DFT results

Q: What does DFT-r2SCAN give for BaAu2SiSe4 (space group I222)?
A: The hole effective mass (harmonic mean over directions) is 0.466 mₑ.

Task: estimate the DFT-PBEsol result for a neutral vacancy on the Cr sublattice in CrAlF6 (space group P-31c) (48-atom cell, from the pure elements).
Answer: formation energy 9.81 eV

Task: estimate the HISS+SOC result for the (10-10) TaIrCo surface (space group P63/mmc) (11.0 Å film).
Answer: calculated band-gap energy 0.00 eV

Q: What does DFT-PBEsol give for the (11-20) Sc2PAs surface (space group P63/mmc) (7.5 Å film)?
A: The DOS near EF (about ±0.2 eV) is 0.125 states/eV per atom.

Task: estimate the DFT-r2SCAN result for the (001) LaIrAl2 surface (space group Cmcm) (14.6 Å film).
Answer: work function Φ 3.82 eV

Q: What does DFT-HSE06 give for the (10-10) surface of PbAl2ZrO6 (space group P-3m1) (9.0 Å film)?
A: The nearest-neighbor distance averaged over all atoms is 1.885 angstrom, the film thickness (nucleus to nucleus) is 8.207 angstrom and the shortest interatomic distance is 1.690 angstrom.

Task: estimate the PET-OMat-S (machine-learned potential) result for the (110) B1 cerium nitride surface (8.8 Å film).
Answer: surface energy per unit area 1.43 J m-2

Task: estimate the vdW-DF2 result for Cd4Hg3Te7 (space group P1).
Answer: calculated energy gap between occupied and unoccupied states 0.000 eV

Q: What does r²SCAN+SOC give for a neutral Nb-on-Al antisite (site 3 of 6) in Ta2NbNi3Al6 (space group Cm) (36-atom cell, from the pure elements) (remark: doubtful: it includes the strain energy of another functional's geometry)?
A: The formation energy is -0.22 eV.

Q: What does PBEsol+DMFT give for a Li atom occupying a Co lattice site in L12 TiCo3 (space group Pm-3m) (1 in 24)?
A: The maximum dynamically screened moment of a d shell in the paramagnetic state is 0.427 μ_B and the max. d-shell μ_inst is 1.623 μ_B.

Task: estimate the DFT-PBEsol result for CdZn3STe3 (space group Amm2).
Answer: calculated band-gap energy 0.72 eV

As measured, PbSe (Fm-3m) has a bulk modulus of 47.7 GPa (cubic, from elastic constants).
Q: What does MACE-MPA-0 (machine-learned potential) give for clausthalite (lead selenide)?
A: The B0 is 44 GPa.

Q: What does vdW-DF2 give for Mn2InTaO6 (space group R3)?
A: The calculated largest eigenvalue gap in the neighborhood of the Fermi level is 1.488 eV and the calculated energy gap between occupied and unoccupied states is 1.488 eV.

Q: What does DD-RSH-CAM give for Pb7S3SeTe3 (space group Cm)?
A: The calculated largest eigenvalue gap in the neighborhood of the Fermi level is 0.535 eV and the calculated energy gap between occupied and unoccupied states is 0.535 eV.

Q: What does DFT-r2SCAN give for Mn substituting for Sn in Pd5SnSe (space group P4/mmm) (1 in 4)?
A: The lattice parameter along the a axis is 4.043 angstrom, the c lattice constant is 7.069 angstrom, the avg. dopant–NN distance (12 neighbors) is 2.804 angstrom and the lattice volume change on a per-atom basis is -1.100 %.

Experimentally, FePt (P4/mmm) has an ordered moment of 2.8 μB (for Fe, by neutron diffraction, on a bulk sample).
Task: estimate the r²SCAN+rVV10 result for L10 iron platinum.
Answer: DOS near EF (about ±0.4 eV) 0.608 states/eV per atom, near-EF spin polarization -54.83 % and largest atomic spin magnetic moment 3.283 μ_B

Q: What does DFT-PBEsol give for the (100) surface of ZrTiGeSi3 (space group C2) (6.5 Å film)?
A: The work function Φ is 4.15 eV.

Task: estimate the DFT-HSE06 result for Ta2PdAl3 (space group P63/mmc).
Answer: DOS near EF (about ±0.4 eV) 0.293 states/eV per atom

Task: estimate the DFT-HSE06 result for the (110) HfZr3Au2 surface (space group P4mm) (4.6 Å film).
Answer: calculated band-gap energy 0.00 eV

Q: What does TM give for the (11-20) WMo2AlN4 surface (space group P3m1) (7.4 Å film)?
A: The work function Φ is 3.87 eV.

Q: What does DFT-r2SCAN give for the (110) RhZnSn surface (space group F-43m) (8.6 Å film)?
A: The nearest-neighbor distance averaged over all atoms is 2.552 angstrom, the film thickness (nucleus to nucleus) is 6.549 angstrom and the shortest interatomic distance is 2.511 angstrom.

Task: estimate the DFT-r2SCAN result for Lu substituting for Y in LaYOs4 (space group F-43m) (1 in 4).
Answer: DOS near EF (about ±0.4 eV) 1.019 states/eV per atom

Q: What does HISS+SOC give for the (010) Na2PtS2 surface (space group Immm) (16.5 Å film)?
A: The conduction band minimum below the vacuum level is 4.30 eV.

Task: estimate the PET-MAD-S 1.6 (machine-learned potential) result for Hf4Zr4MoW3Ir4 (space group P-43m).
Answer: cell volume per atom 17.9 A^3/atom

Task: estimate the MACE-MPA-0 (machine-learned potential) result for Sc4Ru3Fe (space group I4/mmm).
Answer: arithmetic mean of the Voigt and Reuss shear moduli 51.63 GPa, VRH-averaged elastic modulus E 136.8 GPa, elastic stiffness c11 194.5 GPa, elastic stiffness c12 117.9 GPa, elastic stiffness c13 80.22 GPa and elastic stiffness c33 229.5 GPa

Q: What does PBEsol+DMFT give for a neutral V vacancy in ZrVMn4 (space group F-43m) (24-atom cell)?
A: The maximum dynamically screened moment of a d shell in the paramagnetic state is 1.381 μ_B and the max. d-shell μ_inst is 2.479 μ_B.

Q: What does DFT-HSE06 give for a neutral H interstitial in RbScS2O8 (space group P-3) (36-atom cell) (remark: doubtful: the cells may differ in a second way, such as a distortion that only some of them made, so their differences needn't come from the stated change)?
A: The maximum host-atom displacement is 0.232 angstrom.

Task: estimate the PET-OMat-S (machine-learned potential) result for a neutral Al antisite on the P site (next to 4 Al) in GaAl5N4P2 (space group P3m1) (36-atom cell, from the pure elements).
Answer: formation energy 2.27 eV

Q: What does DFT-PBEsol give for Ti4TlIn3Sn4 (space group Cm)?
A: The DOS near EF (about ±0.4 eV) is 0.604 states/eV per atom.

Q: What does DFT-HSE06 give for the (100) surface of CdCoOS (space group P4/nmm) (11.2 Å film) (remark: doubtful: the run may have ended in a false, metastable or unconverged electronic or spin state)?
A: The calculated band-gap energy is 0.00 eV.

Q: What does DFT-r2SCAN give for HfFeB4 (space group Cmmm)?
A: The ΔEf is -0.61 eV/atom.

Task: estimate the PET-OMat-S (machine-learned potential) result for CoCuAl12 (space group Cmmm).
Answer: ΔEf -0.10 eV/atom